Task: estimate the HSE result for C₁₉H₂₄Cl₂N₂O₉ in P1.
Answer: calculated Eg (direct) 3.93 eV and calculated Eg^SOC 3.76 eV

Q: What does HSE give for SrLa₂Fe₂O₇ in I4/mmm?
A: The calculated Eg (direct) is 3.85 eV.

Q: What does HSE give for Zn2TcBr8 in C2/m?
A: The calculated Eg (direct) is 2.04 eV.

Q: What does HSE give for C13H10ClN3OS in P-1?
A: The calculated Eg (direct) is 3.72 eV and the calculated Eg^SOC is 3.72 eV.

Task: estimate the HSE result for CsTaCl₆ in C2/c.
Answer: calculated Eg (direct) 4.05 eV, calculated Eg^SOC 3.95 eV and calculated direct band gap with SOC 3.97 eV

Task: estimate the HSE result for C₁₂H₂₁N₂NaS in P1̄.
Answer: calculated Eg (direct) 4.06 eV and calculated Eg^SOC 4.01 eV

Task: estimate the HSE result for CmBr₄ in P1̄.
Answer: calculated Eg (direct) 3.18 eV and calculated Eg^SOC 3.07 eV

Task: estimate the r²SCAN result for Lu₄(Te₄O₁₀)(SO₄)₄ in P1̄.
Answer: calculated Eg (direct) 4.27 eV and calculated Eg^SOC 4.20 eV

Q: What does r2SCAN+U give for MgTi₃V₅O₁₆ in P1?
A: The calculated Eg (direct) is 0.51 eV.

Q: What does HSE give for FrK₂CrO₄ in I4̄2m?
A: The calculated Eg (direct) is 2.50 eV and the calculated Eg^SOC is 2.20 eV.

Task: estimate the HSE result for 1T-HfSe₂.
Answer: calculated Eg (direct) 2.25 eV, calculated Eg^SOC 0.96 eV and calculated direct band gap with SOC 1.99 eV
Measurements on it find a smallest direct gap of 2.02 eV (1T, reflectivity) and a band gap of 1.13 eV.

Q: What does HSE give for U(BH₄)₄ in Cmcm?
A: The calculated Eg (direct) is 3.07 eV.